DFT results

Within DFT (PBEsol), a C substitutional on B (C_B) in hexagonal hafnium diboride (1 in 16) is found to have a density of electronic states g(E) within roughly 0.4 eV on either side of the Fermi level of 0.137 states/eV per atom.
A Hf substitutional on Ta (Hf_Ta) (8-fold site) in Ta₃Ru₅B₂ (P4/mbm) (1 in 12) was studied in SevenNet-0 (machine-learned potential), where its substitution energy E_sub equals -0.46 eV.
Within r2SCAN meta-GGA, a Pb substitutional on Sb (Pb_Sb) (4-fold site) in K₂Sb₄S₇ (C2/c) (1 in 8) is found to have a computed widest gap in the density of states around EF of 1.573 eV and a computed electronic gap between occupied and empty levels of 0.000 eV.
The (10-10) surface of wurtzite AlP (P63mc) (10.0 Å film) was studied in HSE06@PBE, where its electron affinity χ equals 3.58 eV.
TaV₂Nb₃N₆ (P6̄2m) was studied in DFT (PBE), where its computed band gap equals 0.00 eV.
Within r²SCAN+D3(BJ), the (110) zinc-blende aluminum nitride surface (10.9 Å film) is found to have an electron affinity χ of 2.73 eV. As measured, AlN (wurtzite, P63mc) has an electron affinity of 1.9 eV (298 K).
Within PBE+D3(BJ), a sheet of CuCl (P42/ncm) (4 layers) is found to have an electron affinity χ of 3.52 eV.
Within non-SCC DFTB (tight binding), a neutral N-on-B antisite (N_B) in wurtzite boron nitride (36-atom cell) (remark: doubtful) is found to have a computed widest gap in the density of states around EF of 6.915 eV. As measured, undoped BN (hexagonal, P63/mmc) has a band gap of 5.9 eV.
Within r2SCAN meta-GGA, a neutral vanadium-on-Nb antisite (site 4 of 4) in Ta₃Nb₄VN₈ (Cm) (32-atom cell) is found to have a density of electronic states g(E) within roughly 0.4 eV on either side of the Fermi level of 0.101 states/eV per atom.
Within DFT (PBE), the (100) ordered Ga₀.₅Al₀.₅P surface (P4̄m2) (5.8 Å film) is found to have an average nearest-neighbor distance ⟨dNN⟩ of 2.357 angstrom, a vertical distance between the film's topmost and bottommost nuclei of 4.315 angstrom and a minimum distance between any two atoms of 2.334 angstrom.
Within HSE06@PBE, a sheet of SnGeSe2 (Pmc21) (1 layer) is found to have a computed band gap of 1.48 eV.
Within PBE+D3(BJ), a sheet of Sb4S3Te3 (C2/m) (1 layer) is found to have an average nearest-neighbor distance ⟨dNN⟩ of 2.796 angstrom, a thickness t measured between outermost atomic centres of 7.173 angstrom, an a of 4.063 angstrom and a unit-cell edge length b of 7.019 angstrom.
Within WC, a neutral O interstitial in MgSiP2O8 (Amm2) (24-atom cell, from the pure elements) (remark: doubtful: it includes the strain energy of another functional's geometry) is found to have an energy of formation of 2.97 eV.
In₂SbBi (P4mm) was studied in revPBE, where its density of electronic states g(E) within roughly 0.4 eV on either side of the Fermi level equals 0.314 states/eV per atom.
GaAlAsSb (R3m) was studied in PET-MAD-S 1.6 (machine-learned potential), where its ΔEf equals -0.38 eV atom⁻¹.
A thin film exposing the (112̄0) face of LiSn₂As₂ (about 8 Å thick, with Zn for the outermost Sn) was studied in DFT (PBEsol), where its average nearest-neighbor distance ⟨dNN⟩ equals 2.527 angstrom, its thickness t measured between outermost atomic centres equals 6.579 angstrom and its substituent–host nearest-neighbor distance in the film equals 2.404 angstrom.
Within DFT (PBEsol), a neutral S vacancy in Lu2CdS4 (I41/amd) (28-atom cell) is found to have an average outward relaxation of the first-neighbor shell around the defect of -0.234 angstrom and a largest displacement of a host atom of 1.196 angstrom.
The neutral Al self-interstitial (Alᵢ) in aluminum antimonide (F4̄3m) (32-atom cell, Sb-rich) was studied in DFT (PBE), where its energy of formation equals 2.70 eV.
A Zr substitutional on Hf (Zr_Hf) in ordered Hf₀.₂₅Ti₀.₇₅N (R3̄m) (1 in 4) was studied in DFT (PBEsol), where its a equals 3.037 angstrom, its lattice constant c equals 29.61 angstrom, its mean distance between the dopant and its 6 nearest neighbours equals 2.228 angstrom and its ΔV_atom/V_atom equals 0.215 %.
Within rev-vdW-DF2, a 2D sheet of orthorhombic germanium monosulfide (Pnma) (1 layer) is found to have an IP of 5.22 eV. As measured, GeS (orthorhombic (GeS-type, Pnma)) has an ionisation energy of 5.7 eV (photoemission).
Within HSE06 hybrid DFT, a 2D sheet of boron antimonide (Fmm2) (1 layer) is found to have an IP of 4.74 eV.
the (112̄0) SnGe₄C surface (P3m1) (7.7 Å film) was studied in r2SCAN meta-GGA, where its density of electronic states g(E) within roughly 0.2 eV on either side of the Fermi level equals 0.302 states/eV per atom.
Within HSE06@PBE, a neutral O vacancy (next to 1 Si and 2 Sn) in Sn2SiGeO8 (Immm) (24-atom cell) is found to have a computed widest gap in the density of states around EF of 2.182 eV and a computed electronic gap between occupied and empty levels of 2.182 eV.
N substituting for O (site 1 of 4) in HfTiO4 (Pmn21) (1 in 16) was studied in DFT (PBEsol), where its computed widest gap in the density of states around EF equals 2.552 eV and its computed electronic gap between occupied and empty levels equals 0.453 eV. In the lab, HfTiO4 (orthorhombic, Pbcn) shows an optical gap of 3.42 eV (film, annealed, indirect allowed transition, XPS Hf:Ti 0.38:0.62, optical absorption).
Within HSE06 hybrid DFT, the (100) ordered In₀.₂Al₀.₈Sb surface (Imm2) (8.9 Å film) is found to have an electron affinity χ of 3.84 eV.
Ge2Se3S (P1) was studied in DFT (PBEsol), where its hole conductivity effective mass (directional harmonic mean) equals 2.747 m0.
Within r2SCAN meta-GGA, a Sn substitutional on Ga (Sn_Ga) in Cu₂MnGaTe₄ (I4̄) (1 in 4) is found to have a density of electronic states g(E) within roughly 0.4 eV on either side of the Fermi level of 0.257 states/eV per atom, a spin polarisation near the Fermi level of 68.18 %, a net magnetic moment of the simulation cell (spin only) of 17 Bohr magnetons and a maximum local spin moment of 4.111 Bohr magnetons.
Within DFT (PBEsol), B2GaAl2P5 (R3m) is found to have a hole conductivity effective mass (directional harmonic mean) of 0.315 m0.
Within DFT (PBEsol), the (100) ordered W₀.₅Mo₀.₅Si₂ surface (C2/m) (15.6 Å film) is found to have a density of electronic states g(E) within roughly 0.2 eV on either side of the Fermi level of 0.301 states/eV per atom.
A 2D sheet of boron arsenide (P6₃/mmc) (2 layers) was studied in r2SCAN meta-GGA (remark: doubtful: the k-points may have missed a band edge, or a crossing of bands), where its IP equals 5.20 eV.
A (11-20) film of Hg2Zn3S5 (about 8 Å thick (on the ordered crystal's own axes), with Te for the outermost S) was studied in PBE0@PBE, where its computed minimum direct band gap equals 3.076 eV.
Within DFT (PBE), K₂Pd₃Te₄ (Fddd) is found to have a V/N of 31.3 Å^3/atom.